DFT results

orthorhombic BrF2K3 (space group Immm, No. 71) by DD-r2SCANH => calculated bandgap 8.45 eV
Ru4Al3In9 (space group P1), -1.2% biaxial strain in the (001) plane by r²SCAN => min. optical phonon freq. at Γ (imag. as negative) 44.99 cm-1
orthorhombic Al2GaHf (space group Fmmm, No. 69) by LDA => average DOS within approximately ±0.4 eV of the Fermi level 0.310 states/eV per atom
cubic perovskite calcium ferrate(IV), fixed SrFeO3 cell by HSE06 => average DOS within approximately ±0.2 eV of the Fermi level 0.077 states/eV per atom, spin polarisation near the Fermi level 100 %, maximum site-projected spin moment 3.652 μ_B [measured: CaFeO3 (Pnma): ordered moment = 3.5 μB (for Fe, the larger of two Fe moments, in a spiral model, at 15 K, by neutron diffraction, on a powder)]